Simulation summary

When the rubidium potassium palladium fluoride RbK2PdF5 (space group No. 62) is calculated with r2SCAN+rVV10, the cell volume per atom is 18.8 Å³/atom.
We ran r2SCAN+D3 on SbAsBr6 (space group No. 146) and found that its cell volume per atom is 35.2 Å³/atom.
We ran r2SCAN+rVV10 on Zn2NF (zinc nitride fluoride) (space group No. 33) and found that its cell volume per atom is 13.0 Å³/atom.
We ran r2SCAN meta-GGA on LiIn2 (space group F-43m) and found that its cell volume per atom is 25.0 Å³/atom.
We ran r2SCAN+rVV10 on Nb2C (space group P-3m1) and found that its cell volume per atom is 14.0 Å³/atom.
We ran r2SCAN meta-GGA on GaSi3P (space group No. 160) and found that its cell volume per atom is 20.2 Å³/atom.
When the magnesium copper arsenide MgCuAs (space group No. 216) is calculated with r2SCAN meta-GGA, the cell volume per atom is 16.9 Å³/atom. Measurements on MgCuAs (P4/nmm) find a volume of 16.31 Å³/atom (diffraction).
We ran r2SCAN+rVV10 on the calcium zinc phosphide CaZn2P2 (space group No. 164) and found that its cell volume per atom is 18.8 Å³/atom. When it is measured, the volume is 19.31 Å³/atom (diffraction).
We ran r2SCAN meta-GGA on Lu2PtHg intermetallic (space group No. 225) and found that its cell volume per atom is 21.5 Å³/atom.
We ran r2SCAN meta-GGA on the magnesium rhodium germanide MgRhGe (space group No. 62) and found that its cell volume per atom is 16.2 Å³/atom.
When ZrSnPo (space group No. 129) is calculated with r2SCAN meta-GGA, the cell volume per atom is 25.9 Å³/atom.
When Sr2CaC3S (space group No. 11) (spin-restricted) is calculated with r2SCAN meta-GGA, the cell volume per atom is 19.6 Å³/atom.
We ran r2SCAN+rVV10 on Na3PSe3S (space group No. 160) and found that its cell volume per atom is 23.1 Å³/atom.
We ran r2SCAN+D4 on YAuCl6 (space group P1) (no spin) and found that its cell volume per atom is 26.1 Å³/atom.
We ran r2SCAN meta-GGA on V2FeH2 (space group I4/mmm) and found that its cell volume per atom is 9.1 Å³/atom.
We ran r2SCAN meta-GGA on Mg3P2 (space group Ia-3) and found that its cell volume per atom is 21.6 Å³/atom. In experiments on Mg3P2 (Ia-3), the volume is 21.65 Å³/atom (diffraction).
We ran r2SCAN meta-GGA on MgGa intermetallic (space group No. 123) and found that its cell volume per atom is 18.4 Å³/atom. In the lab, MgGa (I41/a) shows a volume of 19.16 Å³/atom (diffraction).
We ran r2SCAN meta-GGA on the zirconium tin fluoride ZrSnF6 (space group No. 148) and found that its cell volume per atom is 20.5 Å³/atom. Experiment gives ZrSnF6 (P2/c) a volume of 13.83 Å³/atom (295 K, diffraction).
We ran r2SCAN meta-GGA on Tl2Ga2Sb2O7 (space group No. 164) and found that its cell volume per atom is 18.8 Å³/atom.
We ran r2SCAN meta-GGA on the neodymium silver tin sulfide Nd3AgSnS7 (space group No. 173) (spin-restricted) and found that its cell volume per atom is 23.1 Å³/atom.
We ran DFT (PBEsol) on RbPd4H3 (space group P4/mmm) and found that its cell volume per atom is 14.7 Å³/atom.
When CsCl-type ZrCu is calculated with r2SCAN meta-GGA, the cell volume per atom is 17.4 Å³/atom.
We ran HSE06 hybrid DFT on the indium titanium niobium oxide InTiNbO6 (space group No. 102) and found that its cell volume per atom is 11.5 Å³/atom.
When Li9Hg intermetallic (space group No. 166) is calculated with r2SCAN meta-GGA, the cell volume per atom is 19.1 Å³/atom.
When ThCoSn (space group P-62m) is calculated with r2SCAN meta-GGA, the cell volume per atom is 21.0 Å³/atom.
We ran r2SCAN+rVV10 on Cs2ZrTe2S (space group No. 36) and found that its cell volume per atom is 40.2 Å³/atom.
We ran r2SCAN+D4 on Ag3I2Cl (space group R3m) and found that its cell volume per atom is 28.2 Å³/atom.
When the rubidium sodium nickel fluoride RbNaNiF6 (space group No. 216) is calculated with r2SCAN+U, the cell volume per atom is 14.5 Å³/atom.
We ran r2SCAN+rVV10 on the lithium magnesium indium chloride Li6Mg5In4Cl20 (space group No. 139) and found that its cell volume per atom is 21.3 Å³/atom.
We ran r2SCAN meta-GGA on ordered Rb0.5Na0.5NbO3 (space group No. 38) (spin-restricted) and found that its cell volume per atom is 13.0 Å³/atom.
We ran HSE06 hybrid DFT on Li8GeO6 (space group P31m) and found that its cell volume per atom is 9.0 Å³/atom. As measured, Li8GeO6 (P63cm) has a volume of 9.37 Å³/atom (diffraction).
When NiBi6I (space group C2/m) is calculated with r2SCAN+rVV10, the cell volume per atom is 33.6 Å³/atom.